Na2La2Ti3O10 (I4/mmm): calculated and measured properties

Band gap. Calculations give 3.66 eV with HSE06, 4.12 eV with GW (G0W0 from r2SCAN), 2.11 eV with PBE, 2.03 eV with LDA, 2.10 eV with PBEsol, 3.97 eV with B3LYP, 2.59 eV with r2SCAN, 2.59 eV with r2SCAN+D3(BJ) and 2.09 eV with WC. In the lab it is 3.5 eV (powder).

Volume. Calculations give 12.43 Å³/atom with SevenNet-l3i5+D3(BJ) (machine-learned potential), 12.71 Å³/atom with PET-OMat-S (machine-learned potential), 12.27 Å³/atom with r2SCAN+D3(BJ), 12.39 Å³/atom with the RPA on the volume (on PBEsol's orbitals), 12.42 Å³/atom with r2SCAN, 12.41 Å³/atom with PET-OMAD-S (machine-learned potential), 12.69 Å³/atom with PBE and 12.27 Å³/atom with PBEsol. In the lab it is 12.36 Å³/atom (diffraction).